AuPdSn4 in I-4m2 by SevenNet-l3i5 (machine-learned potential) => lowest optical phonon at the zone centre (negative if imaginary) -29.36 cm⁻¹
Rh4NiCu5 in P3m1 by DFT (r2SCAN) => density of states within about 0.2 eV of the Fermi level 0.864 states/eV per atom, spin polarisation near the Fermi level -16.00 %, largest spin moment on one atom 0.827 μB
WO3 in P-421m, -2.4% uniaxial strain along [001] by DFT (r2SCAN) (remark: doubtful: the cell's symmetry or starting geometry may have kept it from a lower structure) => volume 14.1 Å³/atom; vs lab value: unstrained WO3 (P21/c): volume 13.22 Å³/atom (diffraction)
Ca4Nb2O9 in P63/m by DFT (r2SCAN) => mean electron effective mass 2.04 m_e